{"formula": "rubidium silver iron fluoride RbAgFeF₆", "sg": "I4̄m2", "xc": "r2SCAN+U", "atomic volume [Å3/atom]": 16.2}
{"formula": "hafnium phosphide", "sg": "Fm3̄m", "xc": "r2SCAN+rVV10", "atomic volume [Å3/atom]": 17.7}
{"formula": "InMo2N3", "sg": "P-3m1", "xc": "r2SCAN", "atomic volume [Å3/atom]": 11.8}
{"formula": "Ca5GeP2", "sg": "Pbcm", "xc": "r2SCAN", "atomic volume [Å3/atom]": 27.5}
{"formula": "hafnium vanadium germanide Hf₆V₂Ge", "sg": "P3̄m1", "xc": "r2SCAN", "atomic volume [Å3/atom]": 20.4}
{"formula": "ThVB4", "sg": "Cmmm", "xc": "r2SCAN", "atomic volume [Å3/atom]": 11.0}
{"formula": "Ga2V3S6", "sg": "P-3m1", "xc": "r2SCAN", "atomic volume [Å3/atom]": 18.9}
{"formula": "CuTi2O5", "sg": "C2/c", "xc": "r2SCAN+U", "atomic volume [Å3/atom]": 10.6}
{"formula": "copper scandium oxide CuSc₃O₆", "sg": "C2/m", "xc": "r2SCAN", "atomic volume [Å3/atom]": 11.4}
{"formula": "Sc2BiTe", "sg": "P-6m2", "xc": "r2SCAN", "atomic volume [Å3/atom]": 26.8}
{"formula": "hafnium tantalum carbide Hf₂TaC", "sg": "P6₃/mmc", "xc": "r2SCAN", "atomic volume [Å3/atom]": 16.7}
{"formula": "iron palladium selenide FePd₂Se₂", "sg": "Ibam", "xc": "OFR2", "atomic volume [Å3/atom]": 15.7}
{"formula": "tantalum gallium germanide TaGa₂Ge₂", "sg": "Pmma", "xc": "r2SCAN", "atomic volume [Å3/atom]": 18.1}
{"formula": "boron sulfide", "sg": "Cc", "xc": "r2SCAN", "atomic volume [Å3/atom]": 39.0, "experimental value": "B2S3 (P21/c): volume = 20.04 Å³/atom (diffraction)"}
{"formula": "intermetallic TaOs₂", "sg": "I4₁/amd", "xc": "r2SCAN", "atomic volume [Å3/atom]": 15.3}
{"formula": "magnesium cobalt iridium boride Mg₂CoIr₅B₂", "sg": "P4/mbm", "xc": "r2SCAN", "atomic volume [Å3/atom]": 12.8}